In3GaSe4I4 (P1); r²SCAN+D3(BJ)-ATM+SOC (remark: doubtful: it includes the strain energy of another functional's geometry); ΔH_mix relative to GaSeI (C2/m) and InSeI (C2/m): 2.854 meV atom⁻¹
Pt1 W1 Zr6 (No. 139), uniaxially strained by -1.6% along [110]; DFT (PBEsol); average DOS within approximately ±0.2 eV of the Fermi level: 1.075 states/eV per atom; E_strained − E_unstrained: 2.282 meV atom⁻¹; axial stress under uniaxial loading (tensile positive): -2.293 GPa
Hg1 S3 Zn2 (No. 160); r2SCAN meta-GGA; formation enthalpy: -0.68 eV per atom
Al2 C1 Ca6 (No. 12); r2SCAN meta-GGA; formation enthalpy: -0.04 eV per atom
L12 NbRu3; r2SCAN meta-GGA; average volume per atom: 14.5 Å^3/atom
Ag2 Cd1 La1 (No. 166); DFT (PBEsol); compression modulus: 65 GPa
La1 Mn2 Os2 P4 Y1 (No. 21); HSE03; average volume per atom: 15.7 Å^3/atom
Li1 O6 P2 Ru1 (No. 146); DFT (PBEsol) (remark: doubtful); calculated density: 2.605 g/cc; lattice parameter c: 21.07 Å
ordered Mg0.8Zn0.2Se (No. 160), at the lattice parameters of Mg4ZnS5; HSE06 hybrid DFT; lowest zone-center optical phonon frequency (negative if imaginary): 21.58 1/cm
Au1 Ge1 Y1 Zn2 (No. 107); PET-OMat-S (machine-learned potential) (remark: without LO-TO splitting); highest phonon wavenumber at q = 0 (without LO–TO splitting): 216 1/cm
Au1 Mg1 Pt1 Sc1 (No. 216); r²SCAN-L; average DOS within approximately ±0.2 eV of the Fermi level: 0.519 states/eV per atom; mean Fermi velocity ⟨v_F⟩: 7.577 10⁵ m/s
Mg4 S4 Se1 Te1 Zn2 (No. 8); r2SCAN meta-GGA; calculated density: 3.285 g/cc; average nearest-neighbour interatomic distance: 2.419 Å; unit-cell edge length a: 7.070 Å; lattice parameter b: 12.10 Å; lattice parameter c: 6.649 Å; conventional unit-cell parameter β: 90.18 deg
monoclinic HfO2, at 6 GPa; GLLB-SC; computed band gap E_g: 7.22 eV [experiment: HfO2 (P21/c) at ambient pressure: band gap = 5.9 eV]
Ga1 O4 P1 (No. 82), uniaxially strained by +1.5% along [110]; vdW-DF3-opt2; computed band gap E_g: 4.52 eV [experiment: unstrained Ga1 O4 P1 (P3121): band gap = 7.1 eV]
As1 Au2 S4 Sb1 (No. 1), (010) in-plane biaxial strain of -3%, no out-of-plane cell relaxation; TASK; computed band gap E_g: 1.78 eV
BeCd2O3 (Imm2), -0.8% biaxial strain in the (001) plane; HSE06 hybrid DFT; average volume per atom: 12.3 Å^3/atom